Calculated properties

At the optB88-vdW level, o-LiBH4 shows a V/N of 8 Å³/atom.
At the AM05 level, L21 Ni2TaAl shows a V/N of 13 Å³/atom.
According to DFT (r2SCAN), MgAl2O4 spinel has a V/N of 9 Å³/atom. Experimentally, it has a volume of 9.45 Å³/atom (diffraction).
According to r²SCAN+D4, C14 ZrAl2 has a V/N of 17 Å³/atom.
At the MS2 level, Ti2InC (space group #194) shows a V/N of 15 Å³/atom.
According to OFR2, PdSe (space group P42/mbc) has a V/N of 20 Å³/atom. When it is measured, the volume is 19.50 Å³/atom (153 K, diffraction).
At the revTPSS level, SiI4 (space group #205) (remark: it relaxed far from the starting structure) shows a V/N of 71 Å³/atom. Experimentally, it has a volume of 42.98 Å³/atom (diffraction).
At the B3LYP level, AgIO3 (space group #29) shows a V/N of 18 Å³/atom. As measured, it has a volume of 15.94 Å³/atom (diffraction).
At the DFT (r2SCAN) level, RbPb2Cl5 (space group #14) shows a V/N of 29 Å³/atom.
According to vdW-DF-cx, triphylite (LiFePO4) has a V/N of 10 Å³/atom. Experimentally, it has a volume of 10.39 Å³/atom (293 K, diffraction).
According to BLYP, monoclinic GaTe (remark: it relaxed far from the starting structure) has a V/N of 58 Å³/atom. In the lab, it shows a volume of 29.94 Å³/atom (diffraction).
According to rVV10, antifluorite Mg2Pb has a V/N of 28 Å³/atom. In experiments on Mg2Pb (Fm-3m), the volume is 26.62 Å³/atom (diffraction).
At the PBEsol, at 300 K with vibrations, on the crystal relaxed again in that level, schreibersite (Fe3P) shows a V/N of 11 Å³/atom.
According to MS2, Ba5(BO3)3F (space group #62) has a V/N of 16 Å³/atom. In the lab, it shows a volume of 16.12 Å³/atom (293 K, diffraction).
At the r²SCAN+D3 level, sperrylite (PtAs2) shows a V/N of 18 Å³/atom. In the lab, it shows a volume of 17.71 Å³/atom (diffraction).
According to r²SCAN+D3, Ba2BiFeS5 (space group #62) has a V/N of 26 Å³/atom. Experimentally, it has a volume of 26.52 Å³/atom (293 K, diffraction).